Simulation summary

| Crystal | Symmetry | Case | experiment | Method | Remark | Result |
|---|---|---|---|---|---|---|
| cadmium zinc mercury selenide (Cd4ZnHgSe6) | P1, no. 1 | - | - | SevenNet-0+D3(BJ) (machine-learned potential) | - | lowest optical-branch frequency at the BZ center (negative for an imaginary mode) 27.05 1/cm |
| LaSc3As4Se4 | Pm, no. 6 | - | - | hybrid DFT (HSE06) | - | calculated band-gap energy 0.38 eV |
| C6H14Fe2N4O4Te2 | P-1, no. 2 | - | - | optB88-vdW+U | doubtful | CBM effective mass 6.23 m₀ |
| Cs4HClBr2 | P2/m | - | - | DFT (r2SCAN) | without LO-TO splitting | maximum zone-center phonon frequency (no LO-TO splitting) 436 1/cm |
| Co3Mn2Ru2Ni | P-4m2 | - | - | WC | - | net magnetization 0.54 μB/atom |
| Nb2O5 (niobium pentoxide) | P-1, no. 2 | external pressure of 4 GPa | Nb2O5 (phase not stated) at ambient pressure: band gap 3.4 eV (approximate) | DD-RSH-CAM | - | calculated band-gap energy 5.00 eV |
| yttrium rhodium silicide (YRh3Si2) | P6/mmm, no. 191 | - | - | DFT (LDA) | - | average DOS within approximately ±0.2 eV of the Fermi level 0.280 states/eV per atom |
| Zr8Rh2FeNi | P4212 | -1.5% biaxial strain in the (001) plane | - | DFT (r2SCAN) | - | strain perpendicular to the (001) plane 1.488 % |
| CsCl-type MnRh | - | spiral order, spins rotating in 120° steps | - | DFT-PBEsol | - | avg. NN distance rNN 2.587 Å |
| indium aluminum nitride (InAl5N6) | P3m1, no. 156 | biaxially strained by -1% in the (0001) plane | - | GLLB-SC | doubtful: the differences between the cells may be largely numerical noise or rounding | reciprocal of the direction-averaged inverse hole effective mass 0.788 m₀ |
| C4S6 | P2_1/c, no. 14 | biaxially strained by -1% in the (010) plane | unstrained C4S6 (P21/c): volume 19.62 Å³/atom (293 K, diffraction) | rVV10 | - | volume 19.0 Å^3/atom |
| CuGaSe2 (copper gallium diselenide) | P4_2/m, no. 84 | - | CuGaSe2 (I-42d): formation enthalpy -316.6 kJ/mol, or -0.8203 eV/atom | DFT (r2SCAN) | - | ΔHf -0.42 eV/atom |